First-principles data

Task: estimate the r2SCAN+D4 result for cubic SiH4 (space group I-43m, cubic).
Answer: magnetization M 0.00 μB/atom

Q: What does DFT-r2SCAN give for Mn3TeO6 (space group P21/c)?
A: The magnetization M is 0.00 μB/atom.

Q: What does DFT-r2SCAN give for orthorhombic MgMn6Ge6 (space group Cmmm, orthorhombic) (remark: the magnetic order is undecided)?
A: The magnetization M is 0.00 μB/atom.
Experimentally, MgMn6Ge6 (P6/mmm) has a saturation moment per atom of 0.9385 μB (polycrystal, in a saturating field, 5 K, magnetisation at 9 T).

Task: estimate the DFT-PBE result for tetragonal Ta4PtSi (space group P4/nbm, tetragonal).
Answer: magnetization M 0.00 μB/atom

Q: What does r2SCAN+U give for tetragonal BaVO3 (space group P4mm, tetragonal)?
A: The magnetization M is 0.00 μB/atom.

Task: estimate the DFT-r2SCAN result for Ga4Se3S (space group P3m1).
Answer: magnetization M 0.00 μB/atom

Task: estimate the r2SCAN+rVV10 result for hexagonal LiMnO4·3H2O (space group P63mc, hexagonal).
Answer: magnetization M 0.00 μB/atom

Task: estimate the DFT-r2SCAN result for Li2Zn3O4 (space group Pmn21).
Answer: magnetization M 0.00 μB/atom

Task: estimate the DFT-r2SCAN result for hexagonal Ba4Cd3O4S3 (space group P63mc, hexagonal).
Answer: magnetization M 0.00 μB/atom

Task: estimate the r2SCAN+rVV10 result for CuPaN2 (space group R-3m).
Answer: magnetization M 0.00 μB/atom

Q: What does DFT-PBE give for TbNiGa (space group P-62m) (remark: 4f moments left out)?
A: The magnetization M is 0.00 μB/atom.

Q: What does DFT-r2SCAN give for MgNi2H3 (space group I4/mmm)?
A: The magnetization M is 0.00 μB/atom.

Q: What does DFT-r2SCAN give for tetragonal Li2PbOs2O7 (space group I4/mmm, tetragonal)?
A: The magnetization M is 0.00 μB/atom.

Task: estimate the r2SCAN+U result for cubic Na2MnO4 (space group Fd-3m, cubic).
Answer: magnetization M 0.14 μB/atom

Task: estimate the DFT-PBE result for LiB6 (space group Pm-3m).
Answer: magnetization M 0.00 μB/atom

Task: estimate the DFT-r2SCAN result for Tl4U3O11 (space group C2/m).
Answer: magnetization M 0.00 μB/atom

Q: What does PBE0 give for rhombohedral Li2Mg(CO3)2 (space group R-3, rhombohedral)?
A: The magnetization M is 0.00 μB/atom.

Task: estimate the HSEsol result for Tl2CdF4 (space group I4/mmm).
Answer: magnetization M 0.00 μB/atom

Task: estimate the DFT-r2SCAN result for Sr2NiOsO6 (space group Fm-3m).
Answer: magnetization M 0.40 μB/atom

Task: estimate the DFT-r2SCAN result for tetragonal Fe8Co2Be5Si5 (space group I4/m, tetragonal).
Answer: magnetization M 0.00 μB/atom

Q: What does DFT-HSE06 give for trigonal Li5CuS3 (space group P3m1, trigonal)?
A: The magnetization M is 0.00 μB/atom.

Q: What does r2SCAN+U+rVV10 give for trigonal ordered W0.5Mo0.5Cl3 (space group P-31m, trigonal)?
A: The magnetization M is 0.00 μB/atom.

Q: What does DFT-r2SCAN give for cubic Eu6Sn2NF (space group Fm-3m, cubic)?
A: The magnetization M is 4.20 μB/atom.

Task: estimate the DFT-PBE result for tetragonal SrFeO4 (space group I41/amd, tetragonal).
Answer: magnetization M 0.00 μB/atom